rhombohedral Al3In2P3Sb2 (11-20) (R3m, rhombohedral), d_slab = 4.2 Å / HISS / theoretical lowest direct bandgap 2.593 eV
tetragonal Ga3Rh (P4_2/mnm, tetragonal) / PET-MAD-S 1.6 (machine-learned potential) / average volume per atom 17.4 Å³ per atom; vs observed: Ga3Rh (Cmc21): volume 15.56 Å³/atom (diffraction)